BaPb2Sc4O9 (R-3m) / HSE / calculated minimum direct energy gap: 3.443 eV
SiP (C2/m, No. 12) / HSE06+D3(BJ) / calculated minimum direct energy gap: 1.669 eV [lab value: SiP (Cmc21): band gap = 1.71 eV]
AgCuHgGeS$_{4}$ (I$\bar{4}$, No. 82), under uniaxial strain of -2% in the [100] direction / HSE / calculated minimum direct energy gap: 1.151 eV / strain energy per atom: 1.151 meV/atom / applied uniaxial stress (σ > 0 for tension): -0.808 GPa
Hg$_{3}$Zn$_{2}$CdS$_{3}$Se$_{3}$ (Cm, No. 8) / HSE / calculated minimum direct energy gap: 0.937 eV
C$_{4}$H$_{6}$Cl$_{10}$Ge$_{4}$ (P$\bar{1}$, No. 2), uniaxial ε_[010] = +1%, ε$_{⊥}$ = 0 / HSE06+D3 / calculated minimum direct energy gap: 5.405 eV / strain energy per atom: -0.036 meV/atom / applied uniaxial stress (σ > 0 for tension): 0.099 GPa
Rb$_{3}$KIn$_{4}$Sb$_{4}$H$_{4}$ (R3m, No. 160) / r²SCAN / calculated minimum direct energy gap: 1.114 eV
Ru2Ge3 (R-3c), +1% biaxial strain in the (10-10) plane, other dimensions held / GLLB-SC / calculated minimum direct energy gap: 0.406 eV [lab value: unstrained Ru2Ge3 (high-temperature, P-4c2): band gap = 0.34 eV (thermal gap)]
TiSn2S5Se (Cm) / M05-2X / calculated minimum direct energy gap: 3.993 eV
LaScAl2O6 (P-3m1), +1.5% uniaxial strain along [11-20], other dimensions held / GW (G₀W₀@r²SCAN) / calculated minimum direct energy gap: 5.626 eV / median optical transition energy E$_{med}$: 11.20 eV
Ca$_{3}$Mg$_{6}$Sb$_{2}$NAs$_{3}$ (P31m, No. 157) / r²SCAN / calculated minimum direct energy gap: 1.887 eV
C$_{4}$H$_{7}$BrClNS$_{2}$ (Cc, No. 9) / B3LYP / calculated minimum direct energy gap: 3.901 eV
Pb$_{3}$SeTe$_{2}$ (I4/mmm, No. 139) / HSE / calculated minimum direct energy gap: 0.870 eV / median optical transition energy E$_{med}$: 2.571 eV